AM05 gives hexagonal tungsten tetraboride (P6_3/mmc) a cell volume per atom of 8.1 A^3/atom.
r2SCAN+DMFT at 600 K, paramagnetic gives Ag3VO4 (C2/c) (on the r2SCAN structure) a calculated energy band gap of 1.60 eV.
B3LYP predicts that trigonal Nb4Sr5O15 (P-3c1) has a cell volume per atom of 13.7 A^3/atom. Measurements on Nb4Sr5O15 (P-3c1) find a volume of 13.30 Å³/atom (293 K, diffraction).
r2SCAN+D4 gives hexagonal Pb3Sc5 (P6_3/mcm) a unit-cell edge length a of 8.485 Å and a length of lattice vector c of 6.162 Å. Experimentally, Pb3Sc5 (P63/mcm) has a = 8.467, c = 6.158 Å (diffraction).
vdW-DF-cx predicts that chlorargyrite (silver monochloride) has a speed of sound for longitudinal waves of 3.31 km s⁻¹, a transverse elastic wave velocity of 1.13 km s⁻¹ and a Debye temperature θD of 132 K. When AgCl (Fm-3m) is measured, the longitudinal speed of sound is 3.114 km/s (rock salt, 295 K, Hill average of single-crystal elastic constants, ultrasonic pulse), the transverse speed of sound is 1.194 km/s (rock salt, 293 K, Hill average of single-crystal constants, ultrasonic pulse) and the Debye temperature is 180 K (calorimetric, Debye fit near T = 0.3 theta).
HSE06+D3 gives rhombohedral In2Zn2S5 (R3m) a cell volume per atom of 21.3 A^3/atom. In experiments on it, the volume is 22.00 Å³/atom (diffraction).
r2SCAN predicts that Heusler Ru2MnGa (Fm-3m) has a ΔHf of -0.34 eV atom⁻¹.
HSEsol predicts that rock-salt magnesium monosulfide has a shear modulus (isotropic average) of 58.1 GPa, a Young's modulus of a randomly oriented polycrystal of 141 GPa, an isotropic Poisson ratio ν of 0.215, an elastic stiffness constant C11 of 159 GPa, an elastic stiffness constant C12 of 44.1 GPa and an elastic stiffness constant C13 of 44.1 GPa.
BLYP gives diaspore (AlO(OH)) (Pnma) a ΔHf of -2.37 eV atom⁻¹. When AlO(OH) (Pnma) is measured, the formation enthalpy is -2000 kJ/mol for Al2O3(H2O) (diaspore, 298 K).
r2SCAN predicts that rhombohedral YCsTe3O8 (R-3) has a unit-cell edge length a of 7.336 Å and a length of lattice vector c of 29.126 Å. Experimentally, it has a = 7.377, c = 28.933 Å (298 K, diffraction).
r2SCAN0 gives orthorhombic Re2P (Pnma) a cell volume per atom of 13.3 A^3/atom. Measurements on Re2P (Pnma) find a volume of 13.62 Å³/atom (diffraction).
HSE06 gives monoclinic Hg3Se2Br2 (C2/m) a calculated minimum direct energy gap of 2.61 eV. As measured, Hg3Se2Br2 (C2/m) has a band gap of 2.22 eV (direct).
RPBE gives orthorhombic SnZrS3 (Pnma) (remark: it relaxed far from the starting structure) a ΔHf of -1.10 eV atom⁻¹.
HSE06 predicts that δ-titanium(III) nitride has an elastic stiffness constant C33 of 649 GPa, an elastic stiffness constant C44 of 187 GPa and an elastic stiffness constant C66 of 187 GPa. In experiments on it, the C44 is 163 GPa (cubic).
G₀W₀@r2SCAN, plus r2SCAN's shift by spin-orbit coupling predicts that tetragonal thorium oxide sulfide (P4/nmm) (on the r2SCAN structure) has a calculated minimum direct energy gap of 2.51 eV. In the lab, it shows an optical gap of 2.22 eV (at an unstated temperature, by optical absorption, on a single crystal).
PBE+D3 predicts that tetragonal Sn2ZnK2Se6 (P4/ncc) has a ΔHf of -0.71 eV atom⁻¹.
PBE+D3 gives zincochromite (zinc chromite) a cell volume per atom of 10.3 A^3/atom. Measurements on ZnCr2O4 (Fd-3m) find a volume of 10.32 Å³/atom (298 K, diffraction).
G₀W₀@r2SCAN gives layered LiCoO2 (R-3m) (on the r2SCAN+U structure) a calculated energy band gap of 2.95 eV.
rVV10 predicts that CdI2-type vanadous chloride has a unit-cell edge length a of 3.545 Å and a length of lattice vector c of 5.789 Å. In the lab, it shows a = 3.6 Å.
RPBE gives α-manganous sulfate a Mn spin moment of 4.16 Bohr magnetons. As measured, it has an ordered moment of 4.8 μB (orthorhombic, for Mn, 4.2 K).
LC-ωPBE predicts that Cs2NaBiCl6 (Fm-3m) (on the r2SCAN+rVV10 structure) has a calculated energy band gap of 9.54 eV. In experiments on it, the optical gap is 3.1 eV (powder, diffuse reflectance).
r2SCAN+rVV10 predicts that V2CAs MAX phase has a unit-cell edge length a of 3.103 Å and a length of lattice vector c of 11.221 Å. When it is measured, a = 3.11, c = 11.3 Å (MAX phase).
PBE0 predicts that tetragonal tricadmium diphosphide (on the r2SCAN structure) has a calculated energy band gap of 1.27 eV. In experiments on Cd3P2 (P42/nmc), the band gap is 0.55 eV (tetragonal, low (cryogenic) temperature).
PBEsol gives hexagonal barium manganese trioxide (P6_3mc) a calculated minimum direct energy gap of 1.86 eV.